First-principles data

DFT (r2SCAN) gives the neutral Y vacancy (V_Y) in CsRbY2Se4 (space group P-6m2) (vs. pure elements, 32 atoms/cell) a defect formation energy of 9.3 eV.
DFT (LDA) predicts that the (11-20) surface of YSc2N (space group R-3m) (6.5 Å film) has a computed VBM–CBM gap of 0.0 eV.
MEAM (force field) gives the (100) surface of FePt3 (space group I4/mmm) (5.8 Å film) a specific surface energy of 2.6 J m⁻².
hybrid DFT (HSE06) gives the (10-10) facet of PdNiCu2 (space group R-3m) (4.5 Å thick film) a magnetic moment per atom of 0.3 μB per atom.
hybrid DFT (HSE06) gives the (11-20) surface of Mg2Cd2S3Te (space group R3m) (4.2 Å film) a computed minimum vertical band gap of 3.392 eV.
DFT (r2SCAN) predicts that the (0 1 0) facet of ScAgTe2O8 (space group Cmmm) (10.7 Å thick film) has a specific surface energy of 0.3 J m⁻².
OFR2 gives a neutral H interstitial in Zr2NbSi2 (space group P4/mbm) (30-atom cell, from the pure elements) (remark: doubtful: it includes the strain energy of another functional's geometry) a defect formation energy of -0.9 eV.
hybrid DFT (HSE06) predicts that Zr substituting for Sc (next to 3 La and 9 Sc) in La2Sc3 (space group R-3m) (1 in 21) has an average DOS within approximately ±0.4 eV of the Fermi level of 1.010 states/eV per atom.
DFT (r2SCAN) gives the (1 0 0) facet of MgHfBi (space group P4/nmm) (6.5 Å thick film) an average DOS within approximately ±0.2 eV of the Fermi level of 0.611 states/eV per atom.
hybrid DFT (HSE06) gives Cd4ZnO5 (space group R3m) a computed VBM–CBM gap of 1.1 eV. When Cd0.8Zn0.2O (alloy, Fm-3m) is measured, the optical gap is 2.52 eV (film, Optical gap).
r2SCAN+D4 gives the (110) surface of Sr2AgBi (space group Fm-3m) (5.6 Å film) a specific surface energy of 0.6 J m⁻².
DFT (r2SCAN) gives neutral interstitial Li (Li_i) in TiHf2NbO8 (space group Cmmm) (periodic cell with 24 atoms) (remark: doubtful) a net spin magnetisation per cell of 3 μ_B and a largest local magnetic moment (spin contribution) of 0.557 μ_B.
hybrid DFT (HSE06) gives the (0 1 0) facet of Fe6PdNi5 (space group Cmmm) (15.9 Å thick film) a computed VBM–CBM gap of 0.0 eV.
DFT (PBEsol) predicts that the (110) surface of ZrRhZnIn (space group F-43m) (4.6 Å film) has an average DOS within approximately ±0.2 eV of the Fermi level of 0.908 states/eV per atom.
rVV10 gives a nanosheet of Mg2VI6 (space group C2/m) (2L) a largest local magnetic moment (spin contribution) of 2.740 μ_B.
MACE-MPA-0 (machine-learned potential) predicts that an O substitutional on N (O_N) in Hf3Zr2C4N (space group R-3m) (substitution level 1/4) has a substitutional energy of -1.9 eV.